Simulation summary

crystal; space group; case; experimental value; functional; result
FeCo₉Pd₂; P3m1, no. 156; fixed FeCo₉Ni₂ cell; -; LDA; "electronic density of states near the Fermi level (within about 0.4 eV) 1.276 states/eV per atom; spin polarization near the Fermi level -6.17 %; largest single-site spin moment (m_max) 1.825 μ_B"
Cu₆SnO₈; Fm3̄m, no. 225; pressurized to 6 GPa; -; optB88-vdW; electronic density of states near the Fermi level (within about 0.4 eV) 0.427 states/eV per atom
Sn₃Cu₂AgS₈; R3̄m, no. 166; fixed Ti₃Cu₂AgS₈ cell; -; r2SCAN; electronic density of states near the Fermi level (within about 0.4 eV) 0.279 states/eV per atom
TaNb₂Ni₂Al₇; Cm, no. 8; -; -; r2SCAN; electronic density of states near the Fermi level (within about 0.4 eV) 0.570 states/eV per atom
Co12Ag3Pd; P-6m2; -; -; PBEsol; "electronic density of states near the Fermi level (within about 0.4 eV) 0.980 states/eV per atom; spin polarization near the Fermi level -60.46 %; largest single-site spin moment (m_max) 1.643 μ_B"
tantalum digermanide; Fddd, no. 70; -; -; r2SCAN; electronic density of states near the Fermi level (within about 0.4 eV) 0.406 states/eV per atom
Sn2Si4C3Ge3; Pmm2; +1% biaxial strain in the (010) plane; -; LDA; electronic density of states near the Fermi level (within about 0.4 eV) 0.052 states/eV per atom
HfTaTeSSe₂; C2/m, no. 12; ε_biax = +1.6% in the (010) plane, all other strains zero; -; LDA; electronic density of states near the Fermi level (within about 0.4 eV) 0.421 states/eV per atom
triclinic copper tungstate; -; -; ordered moment 0.67 μB (triclinic cuproscheelite, for Cu); PBEsol; "electronic density of states near the Fermi level (within about 0.4 eV) 0.251 states/eV per atom; spin polarization near the Fermi level -30.12 %; largest single-site spin moment (m_max) 0.588 μ_B"
WAg₁₂; Im3̄, no. 204; -; -; r2SCAN; electronic density of states near the Fermi level (within about 0.4 eV) 0.510 states/eV per atom
RhNiTi₂Al₄; Imm2, no. 44; -; -; PBEsol; "electronic density of states near the Fermi level (within about 0.4 eV) 0.694 states/eV per atom; isotropic shear modulus μ (Hill approximation) 48.70 GPa; Young's modulus (Voigt–Reuss–Hill average) 131.1 GPa; Poisson's ratio (Hill) 0.346; polycrystalline longitudinal sound velocity 6.220 km/s; polycrystalline transverse sound velocity 3.020 km/s"
CeAs₅; P2₁/m, no. 11; pressurized to 4.5 GPa; -; PBEsol; "electronic density of states near the Fermi level (within about 0.4 eV) 1.544 states/eV per atom; largest single-site spin moment (m_max) 0.160 μ_B"
AgAu₅In₄Sb₄; P1̄, no. 2; ε_biax = +1.5% in the (100) plane; -; PBEsol; "electronic density of states near the Fermi level (within about 0.4 eV) 0.385 states/eV per atom; elastic strain energy 2.951 meV per atom; average in-plane normal stress (+ tensile, − compressive) 1.382 GPa"
Sc4ZrO; C2/c; +4.5% uniaxial strain along [100], other dimensions held; -; vdW-DF2; electronic density of states near the Fermi level (within about 0.4 eV) 1.268 states/eV per atom
Sc5GeSeS4; C2/m; +1.2% biaxial strain in the (010) plane; -; LDA; electronic density of states near the Fermi level (within about 0.4 eV) 0.235 states/eV per atom
HgScAu; P6̄2m, no. 189; -; -; LDA; electronic density of states near the Fermi level (within about 0.4 eV) 0.699 states/eV per atom